First-principles data

GaSbP2 (space group P-4m2)
functional: PBEsol
lowest optical-branch frequency at the BZ center (negative for an imaginary mode): 37.62 cm-1

CdI2-type silicon disulfide
functional: PBE+D3(BJ)
total-energy difference E − E_Ibam: 24.98 meV/atom

schiavinatoite (BNbO4)
functional: LDA
volume: 8.6 Å3/atom
experimental value: volume 8.81 Å³/atom (diffraction)

NbSSe (space group P63mc)
functional: PBE+D3(BJ)
volume: 20.0 Å3/atom

C (carbon) (space group R-3m), -3% biaxial strain parallel to (0001), zero out-of-plane strain
functional: HSE06
calculated energy gap: 0.00 eV
experimental value: unstrained C (diamond, Fd-3m): band gap 5.48 eV (CVD)

AgAuSn (space group I4mm)
functional: PBEsol
volume: 19.3 Å3/atom

Bi3Sb2Te5 (space group R-3m)
functional: PET-OMAD-S (machine-learned potential)
lowest optical-branch frequency at the BZ center (negative for an imaginary mode): 37.16 cm-1

NbYSe4 (space group P-6m2), in the unit cell of BiNbSe4
functional: PBE+D3(BJ)
⟨d_NN⟩: 2.725 angstrom
average Y-site bond length (6 nearest neighbors): 2.819 angstrom

SrPbHf2O6 (space group P4/mmm)
functional: PBE
calculated smallest direct gap: 3.373 eV

Mg4S2SeTe (space group Imma), Imma order with 62% unlike pairs
functional: PBEsol
directional harmonic mean hole mass ⟨1/m_h*⟩⁻¹: 0.326 m_e
highest Γ-point phonon frequency of the simulation cell: 347.2 cm-1
E − E(Cmmm ordering): -20.01 meV/atom

Mo2S3Te (space group P3m1)
functional: GW (G₀W₀@PBE)
calculated energy gap: 0.65 eV

delta-tungsten carbide, in the unit cell of WN
functional: LDA
N(E) within ~0.2 eV of E_F: 0.133 states/eV per atom

PdFe3Ta2 (space group P63/mmc)
functional: PBE
volume: 13.9 Å3/atom

Al4AsP3 (space group P-43m), +1.5% biaxial strain in the (111) plane, other dimensions held
functional: PBE
calculated energy gap: 1.29 eV

GaInTe2 (space group P63mc)
functional: PBE+D3(BJ)
calculated density: 5.569 g/cc
⟨d_NN⟩: 2.694 angstrom
lattice parameter a: 4.182 angstrom
unit cell dimension c: 17.31 angstrom
average Te-site bond length (3 nearest neighbors): 2.772 angstrom

14H-silicon carbide (space group P3m1), +0.75% (10-10) biaxial strain
functional: PBE+D3
effective mass of electrons: 0.47 m_e
experimental value: unstrained SiC (α, wurtzite, P63mc): electron mass 0.6 m_e

SnTiBa2O6 (space group P4/mmm), -1.2% (001) biaxial strain
functional: PBEsol
elastic strain energy: 4.378 meV/atom
avg. in-plane stress (+ = tension): -4.226 GPa

GaIn2P3 (space group Cm)
functional: GW (G₀W₀@PBEsol)
calculated energy gap: 1.49 eV

SnS2, sheet
functional: PBE
lowest optical-branch frequency at the BZ center (negative for an imaginary mode): 186.5 cm-1

BaCaTi2O6 (space group P4/mmm), +2.25% uniaxial strain along [100]
functional: PBEsol
volume: 12.1 Å3/atom

K2AgFeF6 (space group Fm-3m)
functional: PBE
remark: not the ground state
maximum local spin moment: 4.094 μ_B

Sn2S3Se (space group P3m1), at p = 1 GPa
functional: PBE+D3(BJ)
remark: without LO-TO splitting
maximum zone-center phonon frequency (no LO-TO splitting): 338 cm-1

InScN2 (space group C2/m)
functional: PBE
remark: doubtful: the differences between the cells may be largely numerical noise or rounding
directional harmonic mean hole mass ⟨1/m_h*⟩⁻¹: 0.541 m_e

VNbCN (space group P3m1)
functional: PBEsol
calculated energy gap: 0.00 eV